Computed values

1. Ag2CdS2 [P21/c]: GGA-PBEsol (remark: doubtful: the gap is so narrow that the bands may be inverted) hole effective mass (harmonic mean over directions) 0.201 m₀
2. Ti₂CrAg [P4/mmm, no. 123]: r²SCAN V/N 15.5 A^3/atom
3. LiZr₄In [Cmmm, no. 65]: GGA-PBEsol lowest zone-centre optic mode frequency (negative when imaginary) 96.15 cm⁻¹
4. Sr₄Mg₅La [P4/mmm, no. 123]: GGA-PBEsol bulk modulus 24 GPa
5. CdHgS₂ [Pna2₁, no. 33]: Stillinger-Weber (force field) V/N 25.0 A^3/atom
6. Co₂Pt₄AuCu [P4mm, no. 99]: PET-OMat-S (machine-learned potential) lowest zone-centre optic mode frequency (negative when imaginary) 40.81 cm⁻¹
7. TiFeCoSi [F-43m]: GGA-PBEsol D(E) averaged from about 0.4 eV below to about 0.4 eV above E_F 0.583 states/eV per atom, spin polarization near E_F 57.28 %, highest spin magnetic moment among all atomic sites 0.607 μB
8. C₂H₇N₃S₂ [P1̄, no. 2], external pressure of 2 GPa: rVV10 (remark: doubtful: the cell isn't fully relaxed) V/N 9.1 A^3/atom
9. Al₂SSe₂ [I4₁md, no. 109]: TM V/N 26.3 A^3/atom
10. SnTe3 [Cmcm]: vdW-DF-cx (remark: doubtful: it relaxed to a cell whose proportions differ from the given one's by over 8%) D(E) averaged from about 0.2 eV below to about 0.2 eV above E_F 0.486 states/eV per atom, ΔE relative to P4/nmm 14.99 meV atom⁻¹
11. La3Se2S [Immm]: MACE-MPA-0 (machine-learned potential) lowest zone-centre optic mode frequency (negative when imaginary) 63.83 cm⁻¹
12. Ba₂SnTeS₆ [Pmn2₁, no. 31]: M05-2X theoretical smallest valence-to-conduction band gap at the same k-point 3.474 eV
13. InGeSb [Cm, no. 8]: OFR2 D(E) averaged from about 0.2 eV below to about 0.2 eV above E_F 0.390 states/eV per atom
14. Co₂RuNiCu₃ [Fmm2, no. 42], I4mm ordering, 0% unlike pairs: MACE-MPA-0 (machine-learned potential) configurational energy (Amm2 ordering taken as zero) -15.42 meV atom⁻¹
15. TaPtNi₂Al₄ [R3m, no. 160]: HSE V/N 14.2 A^3/atom
16. Sr2LaFe3O9 [P-3m1], +0.5% biaxial strain in the (0001) plane: r²SCAN D(E) averaged from about 0.4 eV below to about 0.4 eV above E_F 0.218 states/eV per atom, spin polarization near E_F -7.85 %, highest spin magnetic moment among all atomic sites 3.518 μB, E_strain 0.490 meV atom⁻¹, average of the two in-plane principal stresses (tension taken as positive) 1.652 GPa; vs lab value: unstrained Sr2LaFe3O9 (P-3c1): ordered moment 3.28 μB (for Fe, 5 K, neutron powder diffraction)
17. indium monobismuthide [P4/nmm, no. 129], (100) in-plane biaxial strain of +3%: MACE-MPA-0 (machine-learned potential) (remark: without LO-TO splitting) top zone-centre optical mode 113 cm⁻¹
18. SrPtSn2Ge [I4mm], on the lattice of SrNiSn2Ge: r²SCAN C33 155.1 GPa, C44 40.63 GPa, VRH Poisson's ratio 0.338, longitudinal wave velocity of the polycrystalline aggregate 4.192 km/s, polycrystalline transverse sound velocity 2.075 km/s, Debye temperature (elastic) 245.3 K
19. BaCuZnGe2 [I-4m2]: HSE lowest zone-centre optic mode frequency (negative when imaginary) 59.51 cm⁻¹
20. Co₂AgCuAl₆ [P3m1, no. 156], external pressure of 6 GPa: DFT-LDA D(E) averaged from about 0.2 eV below to about 0.2 eV above E_F 0.347 states/eV per atom
21. VMo₃Se₅Te₃ [P3m1, no. 156]: optB88-vdW D(E) averaged from about 0.4 eV below to about 0.4 eV above E_F 0.658 states/eV per atom, spin polarization near E_F 12.08 %, highest spin magnetic moment among all atomic sites 1.164 μB
22. TiPt3Au2 [Cmmm]: EAM (force field) (remark: without LO-TO splitting) top zone-centre optical mode 217 cm⁻¹
23. ZnInGaSe₂Te₂ [C2, no. 5]: GGA-PBEsol polycrystalline transverse sound velocity 1.863 km/s, Debye temperature (elastic) 202.2 K
24. NpCuPO [P4/nmm], +1.6% uniaxial strain along [001]: PET-OMat-S (machine-learned potential) V/N 14.6 A^3/atom; vs lab value: unstrained NpCuPO (P4/nmm): volume 14.57 Å³/atom (100 K, diffraction)